Computed values

With HSE06 hybrid DFT, we obtain for tetragonal LaVO4 (I41/amd) a computed band-gap energy of 4.53 eV. As measured, LaVO4 (P21/c) has an optical gap of 3.4 eV (roughly, from a Tauc plot that assumes an indirect gap, at room temperature, by diffuse reflectance, on a polycrystal).
With AM05, we obtain for trigonal HfZnN2 (P3m1) a computed band-gap energy of 2.25 eV.
With r2SCAN meta-GGA, we obtain for monoclinic ZrO2 (C2/m) a computed band-gap energy of 4.95 eV. When ZrO2 (phase not stated) is measured, the band gap is 5.8 eV (gate oxide).
With HSE06 hybrid DFT, we obtain for trigonal Zn2HgMgSe4 (P3m1) a computed band-gap energy of 1.33 eV.